C20H17F5N2O2 (P1): calculated and measured properties

Volume
- calculated, r2SCAN+rVV10: 9.28 Å³/atom
- lab: 10.54 Å³/atom (293 K, diffraction)